DFT results

[PBEsol] TaCoNiSi2 [I-4m2, No. 119]: mean atomic volume = 12.5 Å³/atom
[r2SCAN] lanthanum monogermanide (LaGe) [Pnma, No. 62]: near-Fermi-level density of states (DOS, window half-width ≈ 0.2 eV) = 0.767 states/eV per atom
[PBE] GeSiO4 [Cmmm, No. 65], under biaxial strain of +1.5% in the (001) plane: longest O bond length in the first coordination shell = 1.994 angstrom, relative change in the (001) interplanar spacing = -0.810 %
[EAM (force field)] Fe5Co4Ni [P4/mmm, No. 123], under biaxial strain of -0.5% in the (001) plane: mean atomic volume = 11.4 Å³/atom
[rev-vdW-DF2] AlB2N3 [Amm2, No. 38], at 2 GPa: longest Al bond length in the first coordination shell = 1.808 angstrom, (V − V0)/V0 = -4.583 %
[PBEsol] Sr3ZrSn2O9 [Cmmm, No. 65], under biaxial strain of +2% in the (010) plane: electron effective mass m* = 0.30 m0
[LDA] Li7Ag2N3 [R-3m, No. 166] (remark: doubtful: the gap is so narrow that the bands may be inverted): hole effective mass (harmonic mean over directions) = 1.376 m0
[GLLB-SC] ZrSn2S3Se3 [Cm, No. 8]: electron effective mass m* = 0.79 m0
[PBE] Ge2SiN4 [P21/m], +3% uniaxial strain along [001], other dimensions held: ⟨dNN⟩ = 1.804 angstrom, minimum first-shell distance around Ge = 1.851 angstrom, longest Ge bond length in the first coordination shell = 1.898 angstrom
[r²SCAN+rVV10] In2SeS [P-6m2, No. 187]: electron effective mass m* = 0.14 m0
[PBEsol] B2 PdIn: bulk modulus B = 138 GPa
[optB88-vdW] CuMg [Pm-3m]: near-Fermi-level density of states (DOS, window half-width ≈ 0.2 eV) = 0.295 states/eV per atom, ⟨vF⟩ = 11.84 10⁵ m/s
[PBE+D3] caesium bromide (CsBr) [Fm-3m, No. 225], constrained to the CsCl lattice (remark: doubtful): hole effective mass (harmonic mean over directions) = 1.353 m0
[LDA] AsPS4 [I-4, No. 82]: formation energy per atom = -0.12 eV per atom
[PBEsol] HfAgGa2 [P4/mmm, No. 123], under biaxial strain of +1.5% in the (001) plane: calculated energy gap = 0.00 eV
[LDA] D03 triiron silicide: near-Fermi-level density of states (DOS, window half-width ≈ 0.2 eV) = 0.688 states/eV per atom, ⟨vF⟩ = 2.880 10⁵ m/s, spin polarization near the Fermi level = -21.66 %, largest atomic spin magnetic moment = 2.618 μB [measured: ordered moment 2.2 μB (for Fe)]
[SevenNet-0 (machine-learned potential)] MgCdZn2O4 [R3m, No. 160], under biaxial strain of -1.5% in the (0001) plane: mean atomic volume = 13.2 Å³/atom
[rev-vdW-DF2] Hf3S2Se3Te [P3m1], +2.4% biaxial strain in the (0001) plane: mean atomic volume = 25.4 Å³/atom
[PBEsol+D3] CuSbI4 [P2/m, No. 10]: electron effective mass m* = 0.24 m0
[PBEsol] AgBiOTe [P4/nmm]: unit-cell edge length a = 4.065 angstrom, c-axis lattice parameter = 9.960 angstrom, volumetric mass density = 9.290 g/cc, ⟨dNN⟩ = 2.615 angstrom, minimum first-shell distance around O = 2.364 angstrom, longest O bond length in the first coordination shell = 2.364 angstrom
[PBE+D3(BJ)] CdSn3O4 [P4mm]: electron effective mass m* = 0.93 m0
[PET-OMat-S (machine-learned potential)] Cu3Cl2Br [Immm]: arithmetic mean of the Voigt and Reuss shear moduli = 10.35 GPa, modulus of elasticity (Hill average) = 29.34 GPa, νH = 0.417, longitudinal wave speed cL in a polycrystal = 3.686 km s⁻¹, polycrystalline shear wave velocity = 1.388 km s⁻¹, Debye temperature from elastic wave velocities = 180.3 K
[PBE] Cr3V3C4 [P-3m1, No. 164], at 5 GPa: calculated energy gap = 0.00 eV
[PBE] layered LiNiO2 [R-3m]: magnetic moment = 0.25 μB per atom
[LDA (VWN)] TiW3 [Ama2, No. 40]: near-Fermi-level density of states (DOS, window half-width ≈ 0.2 eV) = 0.899 states/eV per atom
[HSE06@PBE] PbZnSSe [P3m1], -3% uniaxial strain along [0001]: calculated direct band gap = 0.936 eV
[r2SCAN] AgCrSnO4 [Imma]: largest atomic spin magnetic moment = 2.930 μB
[SCAN] Li2AgIn [F-43m, No. 216]: near-Fermi-level density of states (DOS, window half-width ≈ 0.2 eV) = 0.300 states/eV per atom, ⟨vF⟩ = 11.03 10⁵ m/s
[PBEsol] L12 Fe3Pt: magnetic moment = 1.98 μB per atom [measured: Fe0.75Pt0.25 (alloy, Fm-3m): saturation moment per atom 2.2 μB (magnetization)]
[SevenNet-0 (machine-learned potential)] ZrTi2TaVN5 [Imm2, No. 44], -4.5% [001] uniaxial strain, lateral dimensions fixed: energy relative to the unstrained structure = 29.64 meV/atom, stress along the uniaxial loading direction (positive for tension) = -21.91 GPa
[SevenNet-0 (machine-learned potential)] Hf3Zr2N5 [R-3m, No. 166]: C44 = 121.1 GPa, νH = 0.343, longitudinal wave speed cL in a polycrystal = 6.029 km s⁻¹, polycrystalline shear wave velocity = 2.949 km s⁻¹, Debye temperature from elastic wave velocities = 431.5 K
[PET-OMAD-S (machine-learned potential)] ZrSiC2 [R3m, No. 160]: C44 = 23.77 GPa, νH = 0.347, longitudinal wave speed cL in a polycrystal = 7.191 km s⁻¹, polycrystalline shear wave velocity = 3.482 km s⁻¹, Debye temperature from elastic wave velocities = 492.8 K